{"formula": "4H-carborundum", "case": "+1% equibiaxial strain in (0001)", "xc": "revPBE", "V/N [Å^3/atom]": 11, "experimental value": "unstrained SiC (R3m): volume = 10.33 Å³/atom (diffraction)"}
{"formula": "La2WMoN6", "sg": "Pmm2", "case": "at 2.5 GPa", "xc": "DFT-PBE", "V/N [Å^3/atom]": 13}
{"formula": "HfO6Pb2Sn", "sg": "P4/mmm", "xc": "DFT-r2SCAN", "V/N [Å^3/atom]": 14}
{"formula": "GaB3As2Sb2", "sg": "P3m1", "case": "+1.6% uniaxial strain along [0001]", "xc": "DFT-PBEsol", "V/N [Å^3/atom]": 18}
{"formula": "CSnTaTi", "sg": "Pmm2", "case": "at a pressure of 10 GPa", "xc": "PET-MAD-S 1.6 (machine-learned potential)", "V/N [Å^3/atom]": 17}
{"formula": "WAl5", "sg": "P6322", "xc": "DFT-PBEsol", "V/N [Å^3/atom]": 15}
{"formula": "GaInNSb", "sg": "P3m1", "case": "-1% equibiaxial strain in (0001)", "xc": "DFT-PBEsol", "V/N [Å^3/atom]": 21}
{"formula": "Au3Ge", "sg": "Fm-3m", "case": "at a pressure of 5 GPa", "xc": "PET-OMat-S (machine-learned potential)", "V/N [Å^3/atom]": 17}
{"formula": "InGaAl2N4", "sg": "P1", "xc": "PET-OMAD-S (machine-learned potential)", "V/N [Å^3/atom]": 12}
{"formula": "FePtNi2", "sg": "P-6m2", "case": "-2.4% uniaxial strain along [1-100]", "xc": "EAM (force field)", "V/N [Å^3/atom]": 12}
{"formula": "CrN5NbW3", "sg": "P3m1", "case": "-1.5% equibiaxial strain in (0001)", "xc": "PET-OMat-S (machine-learned potential)", "V/N [Å^3/atom]": 10}
{"formula": "stannous oxide", "sg": "Fm-3m", "xc": "DFT-PBE", "V/N [Å^3/atom]": 17, "experimental value": "SnO (P4/nmm): volume = 18.13 Å³/atom (296 K, diffraction)"}
{"formula": "GeP8Si5", "sg": "Pm", "xc": "DFT-PBE", "V/N [Å^3/atom]": 21}
{"formula": "Cd2O4Ti", "sg": "Pbam", "xc": "SevenNet-l3i5 (machine-learned potential)", "V/N [Å^3/atom]": 12}
{"formula": "niobium diantimonide", "sg": "C2/m", "case": "-2.4% equibiaxial strain in (010)", "xc": "DFT-PBE", "V/N [Å^3/atom]": 22, "experimental value": "unstrained NbSb2 (C2/m): volume = 22.25 Å³/atom (130 K, diffraction)"}
{"formula": "3R-tungsten disulphide", "sg": "R3m", "case": "-4.5% equibiaxial strain in (0001)", "xc": "PBE+D3(BJ)", "V/N [Å^3/atom]": 16, "experimental value": "unstrained WS2 (R3m): volume = 17.74 Å³/atom (diffraction)"}